D023 hafnium trialuminide (I4/mmm), spin-orbit: if heavy | the Boltzmann equation for a metal (on r²SCAN's electron-phonon coupling, with PBEsol's spin-orbit correction) | resistivity due to phonon scattering at 300 K, calculated with the r2SCAN functional and any correction for spin-orbit interaction 11.58 μΩ-cm | ρph(300 K) along the best-conducting direction (r2SCAN, SOC-corrected where applicable) 9.66 μΩ-cm | ratio of worst-direction to best-direction resistivity in r2SCAN, after any SOC correction 1.99 | r2SCAN electron mean free path at 300 K, including any spin-orbit correction 16.7 nm | electron momentum relaxation time at 300 K (Drude model) 20.0 fs | 300 K resistivity of 8-nm-wide square nanowires from r2SCAN, corrected for spin-orbit interaction where applicable 28.1 μΩ-cm
alumotantite (aluminum orthotantalate), temperature: 300 | DFT-HSE06 | lattice thermal conductivity along the most conductive direction at 300 K from the Boltzmann transport equation with HSE06 13.75 W/(m·K) | mean phonon thermal conductivity κph at 300 K for isotopically pure material (Boltzmann transport, HSE06) 11.27 W/(m·K) | fraction of the scattering of heat-carrying phonons arising from four-phonon (4ph) processes in an HSE06 Boltzmann transport calculation at 300 K 3.9 % | phonon mean free path at 50% cumulative lattice thermal conductivity at 300 K (BTE, HSE06) 48.4 nm | lattice thermal conductivity κa at 300 K (Boltzmann transport, HSE06 hybrid functional) 13.75 W/(m·K) | lattice thermal conductivity along the b axis at 300 K from the Boltzmann transport equation with HSE06 7.52 W/(m·K); vs experiment: AlTaO4 (C2/m): thermal conductivity = 3.9 W/(m K) (polycrystal, 94.5% dense, 298 K, laser flash with DSC heat capacity)
tetragonal Ta3Ga2 (P4/mbm) | r²SCAN+rVV10 | net spin moment 0.00 μ_B/atom
tetragonal Mg4Cd3ZnTe8 (P-4) | r²SCAN+rVV10 | net spin moment 0.00 μ_B/atom
cubic Rb2Sn2S3 (I213) | r²SCAN+rVV10 | bulk modulus K 15 GPa
orthorhombic Na3Cu9Hf4Ti2O18 (C2221), without spin polarization | DFT-HSE06 | density 6.15 g/cm³
tetragonal TaWB2 (I-4m2), spin-orbit: if heavy | Eliashberg theory (on r²SCAN's linear response, with PBEsol's spin-orbit correction) | r2SCAN superconducting coherence length in the clean limit, including any spin-orbit correction 790 nm | λ × mean-squared phonon energy from r2SCAN (SOC correction included, if any) 674 meV²
orthorhombic ZnSiAs2 (zinc silicon diarsenide) (I212121) | r²SCAN+rVV10 | net spin moment 0.00 μ_B/atom
trigonal Ba4Y3AgAl4O15 (P3m1), temperature: 300 | Boltzmann equation in r²SCAN | lattice thermal conductivity (κxx + κyy + κzz)/3 at 300 K (r2SCAN, BTE) 1.06 W/(m·K) | lowest directional κL at 300 K (r2SCAN, phonon BTE) 0.90 W/(m·K) | ratio of κL in the most conductive direction to that in the least conductive at 300 K (Boltzmann transport, r²SCAN) 1.55 | mean phonon Γ/ω (r2SCAN, 300 K) 4.6 % | relative coherence contribution to the lattice thermal conductivity at 300 K (r2SCAN) 58 %
tetragonal Hf2CoRhSb2 (I-42d), (1 1 2)-oriented surface, without spin polarization | DFT-r2SCAN (remark: may be polar) | E_surf 1.91 J m-2
Rh3Sn2Bi (P-62m) | DFT-r2SCAN | density 10.31 g/cm³ | E_hull (compound itself excluded from the hull) 90 meV per atom | cohesive energy 4.49 eV atom⁻¹ | density of states at the Fermi energy 0.54 per eV per atom
TiZnGe (P4/nmm) | DFT-r2SCAN | atomic volume 15.4 Å3/atom